Calculated properties

Calculations on tetragonal Sc$_5$Rh$_4$Ag [P4/mmm] with DFT-r2SCAN yield an unscreened Drude plasma frequency ħω_p of 4.28 eV, a position of the lowest plasmon resonance of 11.29 eV, a −Re(ε)/Im(ε) at a wavelength of 633 nm of 0.65, a solar absorptance α$_s$ (opaque) of 40 %, a luminous transmittance of a 10 nm thick film of 48 % and a hyperbolic spectral bandwidth Δ(ħω) of 0.00 eV.
Calculations on hexagonal YCoNi [P$\bar{6}$m2] with DFT-r2SCAN yield a DOS at E$_F$ of 0.24 per eV per atom.
Calculations on Nb3Zn2N [P4132] with DFT-r2SCAN yield a 450 nm reflectance of 52 %, a 550 nm reflectance of 54 %, a 633 nm reflectance of 57 % and a 650 nm reflectance of 56 %.
Calculations on monoclinic LaHfZrN$_3$ [P2$_1$/m] with DFT-r2SCAN yield an atomic volume of 13.9 Å³ per atom.
Calculations on tetragonal Ba$_2$Ca$_2$BiSbS [I4mm] with GW (G0W0@r²SCAN) yield a calculated direct band gap of 1.37 eV, a spectral weight of the quasiparticle peak at the VBM of 0.76, a Z factor at the conduction band edge of 0.77, a calculated E$_g$ (with SOC) of 0.97 eV and a calculated direct band gap with SOC of 0.97 eV.
Calculations on Ga2SnBi2 [I4/mmm] with r²SCAN+rVV10 yield an ε′(633 nm) of -39 and an ε″(633 nm) of 29.
With DFT-r2SCAN, we obtain for Hf2CoAs [P21/m] a DOS at E$_F$ of 0.51 per eV per atom.
With DFT-r2SCAN, we obtain for monoclinic Pd$_5$Se$_2$ [C2/c] an unscreened plasma frequency of 2.68 eV, a v$_F$,rms of 2.95 ×10⁵ m/s, a ρλ of 21.6 ×10⁻¹⁶ Ω m², a minimum plasma frequency of 2.53 eV, a largest intraband plasma frequency of 2.88 eV and a ρλ product along the best axis of 18.7 ×10⁻¹⁶ Ω m².
With DFT-r2SCAN, we obtain for monoclinic ReGe$_2$ [C2/m] an imaginary part of the interband dielectric function at 3 eV of 15 and an imaginary part of the interband dielectric function at 5 eV of 19.
Calculations on orthorhombic MnCu$_5$Zn$_6$ [Immm] with DFT-r2SCAN yield a DOS at E$_F$ of 0.29 per eV per atom.
Calculations on orthorhombic Sr$_3$Zn$_9$In$_2$ [Immm] with DFT-r2SCAN yield an EFG V$_{zz}$ (In) of -5.12 ×10²¹ V/m², a η of the EFG at In of 0.43, an abs(C$_Q$) for In of 95.5 MHz and an In NQR frequency ν$_{NQR}$ (highest line) of 15.7 MHz.
Calculations on orthorhombic W$_3$Mo [Cmmm] with DFT-r2SCAN yield a PDOS(E$_F$) of tungsten 5d orbitals per eV per atom of W of 0.33 and a PDOS(E$_F$) of molybdenum 4d orbitals per eV per atom of Mo of 0.42.
Calculations on tetragonal K$_2$AuH$_5$ [I4mm] with r²SCAN shifted to the HSE06 gap yield a long-wavelength index of refraction of 1.82, an electronic contribution to the dielectric constant of 3.32, an index of refraction at 589 nm of 1.94, a birefringence in the long-wavelength limit of 0.128, a Δn(589 nm) of 0.242 and a photon energy hν at the 1 per micron onset of direct absorption of 2.60 eV.
With DFT-r2SCAN, we obtain for tetragonal BaPdZnIn$_2$ [P4/nmm] a PDOS(E$_F$) of barium 5d orbitals per eV per atom of Ba of 0.77, a PDOS(E$_F$) of palladium 4d orbitals per eV per atom of Pd of 0.26, a PDOS(E$_F$) of zinc 3d orbitals per eV per atom of Zn of 0.011, a PDOS(E$_F$) of indium 5s orbitals per eV per atom of In of 0.054 and a PDOS(E$_F$) of indium 5p orbitals per eV per atom of In of 0.88.
With r²SCAN+rVV10 shifted to the HSE06 gap, we obtain for triclinic (N$_2$H$_6$)$_2$(N$_2$H$_5$)$_2$(P$_6$O$_{18}$) [P$\bar{1}$] an index of refraction at 44° to the a-axis for a wavelength of 589 nm of 1.55, a principal refractive index at 589 nm (axis inclined 44° to c) of 1.55 and a refractive index for 589 nm light polarised at an angle of 26° to the b-axis of 1.56.
Calculations on Pd12ZnAl3 [P4/mmm] with DFT-r2SCAN yield an unscreened Drude plasma frequency ħω_p of 5.04 eV, a minimum unscreened ħω_p over polarizations of 4.60 eV, a −Re(ε)/Im(ε) at a wavelength of 633 nm of 0.07, a solar absorptance α$_s$ (opaque) of 35 %, a luminous transmittance of a 10 nm thick film of 17 % and a hyperbolic spectral bandwidth Δ(ħω) of 0.00 eV.
Calculations on Ba2Pt5Au5 [Pmmm] with DFT-r2SCAN yield an unscreened Drude plasma frequency ħω_p of 3.94 eV, a minimum unscreened ħω_p over polarizations of 3.24 eV, a position of the lowest plasmon resonance of 23.87 eV, a −Re(ε)/Im(ε) at a wavelength of 633 nm of 0.06, a solar absorptance α$_s$ (opaque) of 45 % and a luminous transmittance of a 10 nm thick film of 24 %.
Calculations on double perovskite Sr$_2$CeIrO$_6$ with DFT-HSE06 yield a maximum absolute site-projected moment within Ir spheres of 0.52 μ_B. Experiment gives it an ordered moment of 0.5 μB (for Ir, 4 K, neutron powder diffraction).
Calculations on tetragonal hafnium zirconate (HfZrO$_4$) [P$\bar{4}$m2] with DFT-r2SCAN yield a mean Hf Bader volume of 9.8 Å^3, a mean Zr Bader volume of 9.8 Å^3 and a mean O Bader volume of 11.9 Å^3.
With DFT-HSE06, we obtain for rhombohedral CrGeSe$_3$ [R$\bar{3}$] a calculated bandgap of 1.58 eV.
With DFT-r2SCAN, we obtain for Sc2RhPd [P4/mmm] an elastic shear modulus of 43.5 GPa, a Young's modulus of 118 GPa, a negative ratio of transverse to axial strain of 0.35, a calculated density of 7.22 g/cc, a K of 134 GPa and an elastic anisotropy index Aᵁ of 0.16.
Calculations on monoclinic KNbBr$_6$ [C2/c] with r²SCAN+rVV10 yield an effective mass of holes at 10° to the a-axis of 2.3 m₀, a m$_h$ at 10° to the (001) plane normal of 8.2 m₀ and a m$_h$* along b of 11 m₀.
Calculations on monoclinic potassium yttrium diphosphate (KYP$_2$O$_7$) [P2$_1$/c] with DFT-r2SCAN yield an elastic stiffness C11 of 46.1 GPa, an elastic stiffness C12 of 21.8 GPa, an elastic stiffness C13 of 15.6 GPa, an elastic stiffness C22 of 88.9 GPa, an elastic stiffness C23 of 11.2 GPa and an elastic stiffness C33 of 91.7 GPa.
With DFT-HSE06, we obtain for Eu2NH [R-3m] a calculated direct band gap of 0.81 eV.